Simulation summary

wolframite-type MgWO4 [P2/c, No. 13]
functional: DSH
calculated widest DOS gap near the Fermi level EF: 6.011 eV
calculated ε(lowest unoccupied) − ε(highest occupied): 6.011 eV
experimental value: band gap 4.06 eV (wolframite, monoclinic)

hexagonal delafossite ScCuO2
functional: r2SCAN0
calculated widest DOS gap near the Fermi level EF: 4.681 eV
calculated ε(lowest unoccupied) − ε(highest occupied): 4.681 eV
experimental value: ScCuO2 (phase not stated): optical gap 3.3 eV

tetragonal Cu2CdGeSe4, Cr_{Ge} center, 1 out of 5
functional: GW (G₀W₀@r2SCAN)
calculated widest DOS gap near the Fermi level EF: 0.433 eV
calculated ε(lowest unoccupied) − ε(highest occupied): 0.433 eV
experimental value: undoped Cu2CdGeSe4 (stannite, I-42m): band gap 1.29 eV (300 K, indirect)

SrH2PbO2Br2 [Cm, No. 8]
functional: DFT-HSE06
calculated widest DOS gap near the Fermi level EF: 4.237 eV
calculated ε(lowest unoccupied) − ε(highest occupied): 4.237 eV

alpha-AgGaO2, In_{Ag} center, 1 out of 13
functional: HISS
calculated widest DOS gap near the Fermi level EF: 2.154 eV
calculated ε(lowest unoccupied) − ε(highest occupied): 2.154 eV
experimental value: undoped AgGaO2 (α, delafossite, R-3m): band gap 2.38 eV

Sn2Ge5Se2Te5 [Cm, No. 8], Sn_{Ge} (q = 0) center (site 4 of 5), calculated in a cell of 42 atoms
functional: rev-vdW-DF2
calculated widest DOS gap near the Fermi level EF: 0.398 eV
calculated ε(lowest unoccupied) − ε(highest occupied): 0.398 eV

Ga5Al3Sb8 [Cm]
functional: DFT-HSE06
calculated widest DOS gap near the Fermi level EF: 1.034 eV
calculated ε(lowest unoccupied) − ε(highest occupied): 1.034 eV

Ba2HfZrO6 [Fm-3m], neutral Hf interstitial, 40-atom cell
functional: HSEsol
remark: doubtful: the moment doesn't fit the electron count, so bands are partly filled on this k-mesh
calculated widest DOS gap near the Fermi level EF: 2.877 eV
calculated ε(lowest unoccupied) − ε(highest occupied): 0.000 eV
net μ_spin per cell: 1.501 Bohr magnetons
largest atomic spin magnetic moment: 0.757 Bohr magnetons

K2AgVSe4 [Fddd, No. 70], As_{Se} center, 1 out of 16
functional: optB88-vdW
remark: doubtful
calculated widest DOS gap near the Fermi level EF: 0.614 eV

Cd4Zn3S5Te2 [R3m, No. 160], Va_{S} (q = 0) center (site 1 of 5), calculated in a cell of 42 atoms
functional: DFT-HSE06
calculated widest DOS gap near the Fermi level EF: 0.437 eV
calculated ε(lowest unoccupied) − ε(highest occupied): 0.437 eV

Ca2SnO4 [Pbam, No. 55], Sc_{Sn} center, 1 out of 4
functional: DFT-HSE06
calculated widest DOS gap near the Fermi level EF: 3.849 eV
calculated ε(lowest unoccupied) − ε(highest occupied): 0.644 eV
net μ_spin per cell: 1 Bohr magnetons
largest atomic spin magnetic moment: 0.350 Bohr magnetons
experimental value: undoped Ca2SnO4 (Pbam): band gap 5.05 eV

Hf2ZrTiO8 [C2/m, No. 12], Zr_{Hf} (q = 0) center, calculated in a cell of 36 atoms
functional: TASK
calculated widest DOS gap near the Fermi level EF: 3.518 eV
calculated ε(lowest unoccupied) − ε(highest occupied): 3.518 eV

Mg2SiO4 [Fd-3m]
functional: r2SCANh
calculated widest DOS gap near the Fermi level EF: 6.888 eV
calculated ε(lowest unoccupied) − ε(highest occupied): 6.888 eV
experimental value: Mg2SiO4 (forsterite, Pnma): band gap 7.8 eV

rhombohedral LaGaO3 [R-3c], Gd substituting for La, 1 in 8
functional: DFT-HSE06
calculated widest DOS gap near the Fermi level EF: 5.565 eV
calculated ε(lowest unoccupied) − ε(highest occupied): 5.565 eV
net μ_spin per cell: 7 Bohr magnetons
largest atomic spin magnetic moment: 6.947 Bohr magnetons
experimental value: undoped LaGaO3 (orthorhombic perovskite, Pnma): band gap 4.4 eV

In3Al3PAs5 [Pm, No. 6], Te_{As} center (site 3 of 5), 1 out of 10
functional: GAM
calculated widest DOS gap near the Fermi level EF: 0.692 eV
calculated ε(lowest unoccupied) − ε(highest occupied): 0.000 eV

SnSiGe2 [P-4m2, No. 115]
functional: HISS
calculated widest DOS gap near the Fermi level EF: 0.627 eV
calculated ε(lowest unoccupied) − ε(highest occupied): 0.627 eV

Na2Ba2UO2S4 [P-1, No. 2], Cl_{O} center, 1 out of 6
functional: DFT-HSE06
remark: doubtful
calculated widest DOS gap near the Fermi level EF: 2.530 eV

K3BiAs6Se12 [P-3, No. 147], Se_{As} (q = 0) center, calculated in a cell of 44 atoms
functional: optB88-vdW
calculated widest DOS gap near the Fermi level EF: 0.698 eV
calculated ε(lowest unoccupied) − ε(highest occupied): 0.000 eV

In2Al5As6Sb [Cm, No. 8], Pb_{Al} center (site 1 of 5), 1 out of 10
functional: DFT-r2SCAN
calculated widest DOS gap near the Fermi level EF: 0.434 eV
calculated ε(lowest unoccupied) − ε(highest occupied): 0.000 eV

Cs2HfBrI5 [I4mm, No. 107], Hf_{i} (q = 0) center, calculated in a cell of 36 atoms
functional: DFT-PBEsol
calculated widest DOS gap near the Fermi level EF: 1.218 eV
calculated ε(lowest unoccupied) − ε(highest occupied): 0.000 eV

Ge4SeTe3 [Cm, No. 8]
functional: DFT-PBEsol
calculated widest DOS gap near the Fermi level EF: 0.332 eV
calculated ε(lowest unoccupied) − ε(highest occupied): 0.332 eV

Zn2SeTe [Cm, No. 8], Li_{i} (q = 0) center, calculated in a cell of 36 atoms
functional: DFT-HSE06
calculated widest DOS gap near the Fermi level EF: 1.961 eV
calculated ε(lowest unoccupied) − ε(highest occupied): 0.000 eV
experimental value: undoped ZnSe0.5Te0.5 (alloy, F-43m): band gap 2.3 eV

Mo2S3Se [R3m, No. 160]
functional: r2SCAN0
calculated widest DOS gap near the Fermi level EF: 1.321 eV
calculated ε(lowest unoccupied) − ε(highest occupied): 1.321 eV
experimental value: Mo2S3Se (alloy, P63/mmc): optical gap 1.79 eV (1 layer, photoluminescence)

In3Ga5Se6S2 [P3m1, No. 156], Li_{i} (q = 0) center, calculated in a cell of 48 atoms
functional: HSE06+D3(BJ)
calculated widest DOS gap near the Fermi level EF: 1.467 eV
calculated ε(lowest unoccupied) − ε(highest occupied): 0.000 eV

Cu2HgSnTe4 [I-42m, No. 121]
functional: HISS
calculated widest DOS gap near the Fermi level EF: 0.814 eV
calculated ε(lowest unoccupied) − ε(highest occupied): 0.814 eV

HgZn5S4Te2 [R3], Cl substituting for S (site 1 of 2), 1 in 8
functional: DD-r2SCANH
calculated widest DOS gap near the Fermi level EF: 0.641 eV
calculated ε(lowest unoccupied) − ε(highest occupied): 0.564 eV
net μ_spin per cell: 1 Bohr magnetons
largest atomic spin magnetic moment: 0.307 Bohr magnetons

CdZn3Se2Te2 [Amm2, No. 38], Al_{Zn} center (site 1 of 2), with 16.7% aluminum
functional: DFT-HSE06
calculated widest DOS gap near the Fermi level EF: 1.114 eV
calculated ε(lowest unoccupied) − ε(highest occupied): 0.000 eV

PbSnSTe [P-1], neutral S-on-Sn antisite, 32-atom cell
functional: DFT-HSE06
calculated widest DOS gap near the Fermi level EF: 0.567 eV
calculated ε(lowest unoccupied) − ε(highest occupied): 0.567 eV

Sc6MoO12 [R-3]
functional: DFT-HSE06
calculated widest DOS gap near the Fermi level EF: 3.962 eV
calculated ε(lowest unoccupied) − ε(highest occupied): 3.962 eV

Cd6STe5 [C222], neutral S-on-Te antisite (site 1 of 3), 24-atom cell
functional: DFT-r2SCAN
calculated widest DOS gap near the Fermi level EF: 0.934 eV
calculated ε(lowest unoccupied) − ε(highest occupied): 0.934 eV

Cs2InF5 [P4/mmm, No. 123], Va_{In} (q = 0) center, calculated in a cell of 32 atoms
functional: GW (G₀W₀@r2SCAN)
calculated widest DOS gap near the Fermi level EF: 5.213 eV
calculated ε(lowest unoccupied) − ε(highest occupied): 2.357 eV

ZrGeO4 [I4_1/a, No. 88], Fe_{Ge} center, 1 out of 8
functional: DFT (LDA)
calculated widest DOS gap near the Fermi level EF: 0.828 eV
calculated ε(lowest unoccupied) − ε(highest occupied): 0.828 eV